Computed values

Task: estimate the r2SCAN meta-GGA result for PdPt4MgSb (P4/mmm, no. 123).
Answer: lattice parameter a 3.963 Å, cell parameter along the c axis 7.538 Å, mass per unit volume 14.49 g/cm3 and average nearest-neighbor distance 2.710 Å

Q: What does r2SCAN meta-GGA give for GaAgOS (P21/c, no. 14)?
A: The CBM effective mass is 0.31 mₑ.

Measurements on VF4 (P21/c) find a volume of 12.83 Å³/atom (diffraction).
Q: What does vdW-DF-cx give for VF4 (P21/c, no. 14) (spins alternating (001) planes)?
A: The volume per atom is 12.8 Å³ per atom.

Task: estimate the DFT-LDA result for TiRuRhTl (F-43m).
Answer: lowest q = 0 optical phonon frequency ν_opt (minus sign if imaginary) 182.7 cm^-1